- Zn2AgAl (#216), using the Li2AgAl cell parameters: AM05 density of states within about 0.2 eV of the Fermi level 0.380 states/eV per atom, mean Fermi velocity 11.97 10⁵ m/s
- KSrFe4As4 (C2/m), +1% uniaxial strain along [001]: DFT-PBE volume 19.2 Å³ per atom
- YSc6GaN8 (Pm): LAK theoretical band gap 0.71 eV
- sulvanite copper niobium sulfide, +2% uniaxial deformation along [001], cell otherwise fixed: DFT-PBEsol hole mass (harmonic mean over directions) 0.767 m_e, energy relative to the unstrained cell 2.306 meV/atom, uniaxial stress, positive in tension 1.978 GPa
- Zr2I3Br3 (Pm), at 1 GPa: DFT (LDA) volume 30.5 Å³ per atom
- ScAl3O6 (#146): MACE-MPA-0 (machine-learned potential) shear modulus (Hill average) 112.4 GPa, Young's modulus (Hill average) 285.0 GPa, elastic constant C11 392.9 GPa, elastic constant C12 158.7 GPa, elastic constant C13 107.2 GPa, elastic constant C33 325.3 GPa
- Ti3InO6 (#146): WC (remark: doubtful: it includes the strain energy of another functional's geometry) formation energy -2.54 eV per atom
- NbW3 (#10): DFT-PBE density of states within about 0.2 eV of the Fermi level 0.379 states/eV per atom, mean Fermi velocity 7.598 10⁵ m/s
- orthorhombic dicalcium silicide, uniaxially strained by -1% along [010]: DFT-PBEsol volume 26.6 Å³ per atom
- HfPtSe2Te2 (#10), at 3 gigapascals: TPSS density of states within about 0.2 eV of the Fermi level 0.276 states/eV per atom
- cubic perovskite BTO, uniaxially strained by +0.5% along [110]: DFT-r2SCAN lowest optical phonon at the zone centre (negative if imaginary) -235.9 cm⁻¹, mean electronic relative permittivity 6.048, long-wavelength refractive index (mean over directions) 2.459; vs measured: unstrained BaTiO3 (P4mm): electronic permittivity 5.8 (square of refractive index); unstrained BaTiO3 (cubic perovskite, Pm-3m): refractive index 2.4 (single crystal)
- TiNbGa2 (#47): SevenNet-l3i5 (machine-learned potential) (remark: without LO-TO splitting) highest zone-center phonon 264 cm⁻¹
- Ag2Li2Cl3Br (#25): PBE+D3 (remark: doubtful: it includes the strain energy of another functional's geometry) formation energy -1.17 eV per atom
- ScAl4BN6 (#156), at 4.5 gigapascals: DFT-PBEsol theoretical smallest direct gap 2.360 eV
- NbHfSe2Te2 (#10): DFT-PBE theoretical band gap 0.00 eV
- KBBF (KBe2BO3F2): DFT-PBE static dielectric constant 5.7
- B2 CoAl (Pm-3m): PW91 density of states within about 0.2 eV of the Fermi level 0.445 states/eV per atom, mean Fermi velocity 3.072 10⁵ m/s
- HfTiCN (#123): PW91 density of states within about 0.2 eV of the Fermi level 0.295 states/eV per atom, mean Fermi velocity 6.670 10⁵ m/s
- AlBP2 (#12), at 2 gigapascals: rev-vdW-DF2 lattice constant a 10.75 Å, lattice constant b 3.245 Å, lattice constant c 7.180 Å, density 2.888 g/cm³, mean distance to the nearest neighbour 1.993 Å, shortest distance from B to its first shell of neighbours 1.922 Å
- w-BN (P63mc), +1% uniaxial strain along [0001]: GW (G₀W₀@LDA) theoretical smallest direct gap 10.34 eV; vs measured: BN (hexagonal (layered), P63/mmc): smallest direct gap 6.42 eV (film, 300 K, photocurrent excitation spectroscopy)
- GeCO4 (#216): DFT-PBEsol (remark: doubtful: two programs disagree under PBEsol) theoretical smallest direct gap 3.476 eV
- MgZn2O3 (#36), Cmc21 ordering, 33% unlike pairs: MACE-MPA-0+D3(BJ) (machine-learned potential) energy relative to the Cmc21 order with 56% unlike pairs 4.483 meV/atom
- TeSO6 (R-3): DFT-PBEsol volume 9.6 Å³ per atom
- WMo2 (#164), biaxially strained by +1% in the (0001) plane, cell otherwise fixed: PET-MAD-S 1.6 (machine-learned potential) energy relative to the unstrained cell 4.710 meV/atom, mean in-plane stress, positive in tension 4.715 GPa